DFT-PBEsol gives L10 NbIr an elastic constant C33 of 474 GPa, an elastic constant C44 of 147 GPa and an elastic constant C66 of 53.2 GPa. rev-vdW-DF2 predicts that fluorite ThO2 has an elastic constant C33 of 358 GPa, an elastic constant C44 of 75.3 GPa and an elastic constant C66 of 75.3 GPa. When it is measured, the C44 is 79 GPa (fluorite, single crystal, 298 K). r²SCAN0 gives C15 CaAl2 (Fd-3m) an elastic constant C33 of 127 GPa, an elastic constant C44 of 41.1 GPa and an elastic constant C66 of 41.1 GPa. rVV10 gives cubic Laves phase CeAl2 an elastic constant C33 of 144 GPa, an elastic constant C44 of 45.2 GPa and an elastic constant C66 of 45.2 GPa. RPBE gives L12 FeNi3 an elastic constant C33 of 253 GPa, an elastic constant C44 of 122 GPa and an elastic constant C66 of 122 GPa. In experiments on it, the C44 is 123 GPa (rectangular parallelepiped resonance). AM05 gives rutile NiF2 an elastic constant C33 of 207 GPa, an elastic constant C44 of 41.0 GPa and an elastic constant C66 of 93.1 GPa. Experiment gives it a C33 of 220.8 GPa (300 K, ultrasonic pulse superposition), a C44 of 46.5 GPa (300 K, ultrasonic pulse superposition) and a C66 of 99.4 GPa (300 K, ultrasonic pulse superposition). BEEF-vdW gives γ-TiAl (P4/mmm) an elastic constant C33 of 173 GPa, an elastic constant C44 of 115 GPa and an elastic constant C66 of 42.2 GPa. MS2 predicts that half-Heusler ZrCoSb (F-43m) has an elastic constant C33 of 296 GPa, an elastic constant C44 of 74.6 GPa and an elastic constant C66 of 74.6 GPa.